According to LDA, monoclinic CoGe (C2/m) (+2.4% biaxial strain in the (001) plane) has a density of states within about 0.2 eV of the Fermi level of 0.613 states/eV per atom.
At the PBEsol level, copper cobalt tin selenide (Fmm2) shows a net moment of 0.00 μB/atom.
At the PET-OMat-S (machine-learned potential) level, SiGe (P-6m2) (-1% uniaxial strain along [11-20]) shows an energy relative to the unstrained cell of 1.000 meV/atom and a uniaxial stress, positive in tension of -1.415 GPa.
According to PBEsol, Y2GeMoS8 (I-4m2) has a lattice constant a of 8.903 Å, a lattice constant c of 7.337 Å, a density of 3.443 g/cm³, a mean distance to the nearest neighbour of 2.295 Å, a shortest distance from Mo to its first shell of neighbours of 2.172 Å and a longest distance from Mo to its first shell of neighbours of 2.172 Å.
According to vdW-DF, fergusonite YNbO4 (C2/c) (+0.75% uniaxial strain along [001]) (remark: doubtful: this method may have relaxed the cell to another structure than the given one) has a hole mass (harmonic mean over directions) of 2.140 m_e, an energy relative to the unstrained cell of -0.002 meV/atom and a uniaxial stress, positive in tension of 0.196 GPa.
According to MACE-MPA-0 (machine-learned potential), Fe3Ag2Co3Ga2 (P4mm) has a bulk modulus of 121 GPa.
At the PBE level, Sr4Bi2O (I4/mmm) shows a volume of 32.3 Å³/atom.
According to r2SCAN, TaWCo (P3m1) (on the lattice of TaWMo) has a density of states within about 0.2 eV of the Fermi level of 1.009 states/eV per atom, a mean Fermi velocity of 2.993 10⁵ m/s, a spin polarisation near the Fermi level of -0.03 % and a largest spin moment on one atom of 1.922 μB.
At the PBEsol level, Ta3NbN4 (C2/c) shows a volume of 10.5 Å³/atom.
According to PBE, Nd3Co3GaAl8 (Pm-3m) has a volume of 17.9 Å³/atom.
According to PBE, cubic double perovskite CoPb2TeO6 (+1% biaxial strain in the (001) plane) (remark: not the ground state) has a density of states within about 0.2 eV of the Fermi level of 0.596 states/eV per atom, a spin polarisation near the Fermi level of -99.31 %, a largest spin moment on one atom of 2.536 μB, an energy relative to the unstrained cell of 0.045 meV/atom and a mean in-plane stress, positive in tension of 0.344 GPa. Experiment gives unstrained CoPb2TeO6 (monoclinic ordered double perovskite, P21/c) an ordered moment of 2.43 μB (for Co, 5 K, neutron powder diffraction).
At the r2SCAN level, In3Al3N5P (P3m1) (-0.75% biaxial strain in the (0001) plane) shows a lattice constant a of 3.414 Å, a lattice constant c of 16.96 Å, a density of 5.103 g/cm³, a mean distance to the nearest neighbour of 1.999 Å, a shortest distance from N to its first shell of neighbours of 1.856 Å and a longest distance from N to its first shell of neighbours of 2.192 Å.
At the PW91 level, Ti2NbN3 (Immm) (+2% biaxial strain in the (100) plane) shows a volume of 10.4 Å³/atom.
At the PBE level, lanthanum monotelluride (Fm-3m) (on the lattice of CeTe) shows a calculated band gap of 0.00 eV. Experimentally, unstrained LaTe (NaCl type, Fm-3m) has a band gap of 0 eV (a metal, no gap).
At the GFN1-xTB (tight binding) level, Pb2Si6C7Ge (P3m1) (-3.6% biaxial strain in the (0001) plane) shows a density of states within about 0.4 eV of the Fermi level of 0.206 states/eV per atom, an energy relative to the unstrained cell of 40.14 meV/atom and a mean in-plane stress, positive in tension of -13.44 GPa.
At the PBE+D3(BJ) level, CdZnAsCl (R3m) (remark: without LO-TO splitting) shows a top optical phonon of 253 cm-1.
At the MACE-MPA-0 (machine-learned potential) level, SnTi5N8 (R-3m) shows a shear modulus (Hill average) of 77.96 GPa, a Young's modulus (Hill average) of 208.1 GPa, an elastic constant C11 of 330.9 GPa, an elastic constant C12 of 158.4 GPa, an elastic constant C13 of 138.6 GPa and an elastic constant C33 of 353.6 GPa.
At the PBE level, CoCO3 (R-3c) (-1.5% uniaxial strain along [0001]) shows a lowest optical phonon at the zone centre (negative if imaginary) of 162.5 cm⁻¹.
At the MACE-MPA-0 (machine-learned potential) level, RhCo4 (I4/mmm) shows an elastic constant C44 of 145.1 GPa, a Poisson's ratio (Hill average) of 0.289, a longitudinal speed of sound in a polycrystal of 6.035 km/s, a transverse speed of sound in a polycrystal of 3.288 km/s and an elastic Debye temperature of 480.6 K.
At the r2SCAN+rVV10 level, diniobium pentoxide (Pmmn) shows a lowest optical phonon at the zone centre (negative if imaginary) of 37.46 cm⁻¹.
According to PBEsol, Fe (Fm-3m) (remark: doubtful) has a net moment of 0.42 μB/atom. In the lab, Fe (cubic) shows a saturation moment per atom of 2.22 μB (low temperature).
According to revTPSS, Nb2Se5 (I4/mmm) (at 2 GPa) has a density of states within about 0.2 eV of the Fermi level of 0.486 states/eV per atom.
At the HSE06@PBE level, Cs3As5O9 (P31m) shows a calculated band gap of 4.27 eV.
At the GFN1-xTB (tight binding) level, Ga3AlAs3Sb (P3m1) (+2.4% biaxial strain in the (10-10) plane) shows a volume of 25.2 Å³/atom.
At the BLYP+D3 level, ZnTe (F-43m) (+2.4% biaxial strain in the (001) plane, other dimensions held) (remark: without LO-TO splitting) shows a top optical phonon of 164 cm-1. In experiments on unstrained ZnTe (F-43m), the highest zone-centre phonon is 176.8 cm⁻¹ (inelastic neutron scattering at room temperature).
At the MACE-MPA-0 (machine-learned potential) level, dreyerite (bismuth vanadium tetraoxide) shows an energy relative to the I41/a structure of -21.12 meV/atom.
According to revPBE+D3(BJ), Al2AsSb (R3m) (+2.4% biaxial strain in the (10-10) plane, other dimensions held) (remark: without LO-TO splitting) has a top optical phonon of 353 cm-1.
According to PET-MAD-S 1.6 (machine-learned potential), Ge9Si (R3m) (+3% biaxial strain in the (10-10) plane, other dimensions held) has an energy relative to the unstrained cell of 18.43 meV/atom and a mean in-plane stress, positive in tension of 4.050 GPa.
At the PBE level, In4NAs3 (Pmm2) (+1% biaxial strain in the (010) plane) (remark: doubtful: the average over energy may be far from the value at the Fermi level itself, and can even change the other way) shows a density of states within about 0.2 eV of the Fermi level of 0.043 states/eV per atom.
According to PBEsol, MoRhNi2 (P3m1) has a density of 10.40 g/cm³, a mean distance to the nearest neighbour of 2.519 Å, a lattice constant a of 2.666 Å, a lattice constant c of 8.200 Å and a mean distance from the Ni site to its 12 nearest neighbours of 2.593 Å.
At the rVV10 level, SnHgSe2 (P-6m2) (remark: without LO-TO splitting) shows a top optical phonon of 172 cm-1.
According to PBEsol, Ge2Bi2Te5 (Cm) has a mean electron mass of 0.16 m_e.